Calculated properties

Compound  Symmetry  Case  Theory  Remark  Volume [Å³ per atom]  experiment
Hf2Nb5  R-3m  -  SevenNet-l3i5 (machine-learned potential)  doubtful: it relaxed to a cell whose proportions differ from the given one's by over 8%  19.4  -
Pt2LaSrP2  P-3m1, #164  -  vdW-DF-cx  -  21.3  -
AgPdO2  Pmmm, #47  (001) in-plane biaxial strain of -2%  MACE-MPA-0 (machine-learned potential)  -  13.7  -
ZnAg5  Pmmm, #47  -  HSE  -  17.2  -
Ni2SrAs2  I4/mmm, #139  -  HSE  doubtful: it relaxed to a cell whose proportions differ from the given one's by over 8%  17.4  -
Zn2PtTa  P4mm, #99  -  LDA  -  14.4  -
CO2  I-4m2  -  PET-OMAD-S (machine-learned potential)  -  8.0  CO2 (Pa-3): volume = 14.82 Å³/atom (150 K, diffraction)
HfPtAl  P63/mmc  -  r²SCAN+SOC  -  17.1  -
Zn4MgSeTe4  Imm2, #44  -  LDA  -  27.6  -
gallium mononitride  -  -  PET-OMat-S (machine-learned potential)  -  11.8  volume = 11.52 Å³/atom (diffraction)
SnBi3  Pmm2  -  HSE  -  32.3  -
In2NP  Pmn2_1, #31  -  r²SCAN  -  20.1  -